Calculated properties

* Na4IrO4 (I4/m), -2.4% uniaxial strain along [110]: DFT (PBE) lattice constant c 4.804 Å, density 4.677 g/cm³, mean distance to the nearest neighbour 2.097 Å, shortest distance from Ir to its first shell of neighbours 1.935 Å, longest distance from Ir to its first shell of neighbours 1.937 Å, mean transverse strain 0.435 %; vs expt.: unstrained Na4IrO4 (tetragonal, I4/m): a = 7.184, c = 4.725 Å (300 K, powder XRD)
* hexagonal K2SeO (P6_3mc, no. 186): DFT-LDA (remark: doubtful) lattice constant c 9.680 Å
* rhombohedral Zn2TiSnO6 (R3, no. 146): DFT (PBEsol) (remark: doubtful) lattice constant c 13.95 Å
* tetragonal La2Mn2O3Se2 (I4/mmm, no. 139), uniaxial [100] strain of -3%: DFT (r2SCAN) lattice constant c 19.39 Å, density 6.147 g/cm³, mean distance to the nearest neighbour 2.333 Å, shortest distance from Mn to its first shell of neighbours 1.993 Å, longest distance from Mn to its first shell of neighbours 2.075 Å, mean transverse strain 1.100 %; vs expt.: unstrained La2Mn2O3Se2 (I4/mmm): a = 4.129, c = 18.781 Å (powder, 12 K, combined X-ray/neutron Rietveld refinement)
* tetragonal ordered Ba0.5Sr0.5TiO3 (I4mm, no. 107), (100)-plane biaxial strain: +2%: DFT (PBEsol) lattice constant c 8.124 Å, density 5.452 g/cm³, mean distance to the nearest neighbour 2.074 Å, shortest distance from Ti to its first shell of neighbours 1.837 Å, longest distance from Ti to its first shell of neighbours 2.226 Å, strain normal to the (100) plane -1.070 %
* tetragonal MnFePtNi (P4mm, no. 99), (100)-plane biaxial strain: +1.5%: DFT-LDA lattice constant c 7.079 Å, density 12.50 g/cm³, mean distance to the nearest neighbour 2.496 Å, shortest distance from Fe to its first shell of neighbours 2.444 Å, longest distance from Fe to its first shell of neighbours 2.647 Å, strain normal to the (100) plane -0.839 %
* hexagonal ordered Ta0.5Nb0.5C (P-6m2, no. 187), (10-10)-plane biaxial strain: +2.25%: DFT (PBEsol) lattice constant c 5.839 Å, density 10.61 g/cm³, mean distance to the nearest neighbour 2.266 Å, shortest distance from C to its first shell of neighbours 2.264 Å, longest distance from C to its first shell of neighbours 2.292 Å, strain normal to the (10-10) plane -1.452 %
* TiWC (P3m1), -2% biaxial strain in the (10-10) plane: DFT (r2SCAN) lattice constant c 4.724 Å, density 11.04 g/cm³, mean distance to the nearest neighbour 2.097 Å, shortest distance from Ti to its first shell of neighbours 2.088 Å, longest distance from Ti to its first shell of neighbours 2.124 Å, strain normal to the (10-10) plane 1.529 %
* rhombohedral ordered Sn0.5Ge0.5Se (R-3m, no. 166), uniaxial [1-100] strain of +1.5%: DFT (PBE) lattice constant c 20.26 Å, density 5.715 g/cm³, mean distance to the nearest neighbour 2.902 Å, shortest distance from Sn to its first shell of neighbours 3.005 Å, longest distance from Sn to its first shell of neighbours 3.015 Å, mean transverse strain -0.405 %
* rhombohedral ordered Na0.5Li0.5NbO3 (R3, no. 146), (11-20)-plane biaxial strain: -0.8%: DFT (PBE) lattice constant c 13.91 Å, density 4.431 g/cm³, mean distance to the nearest neighbour 1.957 Å, shortest distance from Na to its first shell of neighbours 2.319 Å, longest distance from Na to its first shell of neighbours 2.549 Å, strain normal to the (11-20) plane 0.576 %
* Ru4Ge3Si (R3), +1% biaxial strain in the (11-20) plane: DFT (PBE) lattice constant c 8.416 Å, density 9.328 g/cm³, mean distance to the nearest neighbour 2.453 Å, shortest distance from Ge to its first shell of neighbours 2.457 Å, longest distance from Ge to its first shell of neighbours 3.068 Å, strain normal to the (11-20) plane -0.691 %
* hexagonal ScAu2 (P6/mmm, no. 191), P = 3 GPa: DFT (r2SCAN) (remark: doubtful) lattice constant c 3.004 Å
* SnCd3Se2Te2 (P4mm): rev-vdW-DF2 (remark: doubtful) lattice constant c 11.90 Å
* tetragonal Sr6PbSnO2 (P4/mmm, no. 123), uniaxial [100] strain of -1%: DFT-LDA lattice constant c 10.11 Å, density 5.749 g/cm³, mean distance to the nearest neighbour 2.720 Å, shortest distance from O to its first shell of neighbours 2.498 Å, longest distance from O to its first shell of neighbours 2.531 Å, mean transverse strain 0.205 %
* T′-lanthanum cuprate, uniaxial [100] strain of +1.5%: DFT (PBEsol) lattice constant c 12.46 Å, density 6.835 g/cm³, mean distance to the nearest neighbour 2.192 Å, shortest distance from Cu to its first shell of neighbours 1.965 Å, longest distance from Cu to its first shell of neighbours 2.010 Å, mean transverse strain -0.506 %; vs expt.: unstrained La2CuO4 (Cmce): density 7.03 g/cm³ (single crystal, annealed in N2); unstrained La2CuO4 (tetragonal, I4/mmm): a = 3.814, c = 13.15 Å (tetragonal approximation of orthorhombic structure)
* tetragonal lutetium niobate (LuNbO4) (P-4m2, no. 115): DFT (PBEsol) (remark: doubtful) lattice constant c 5.235 Å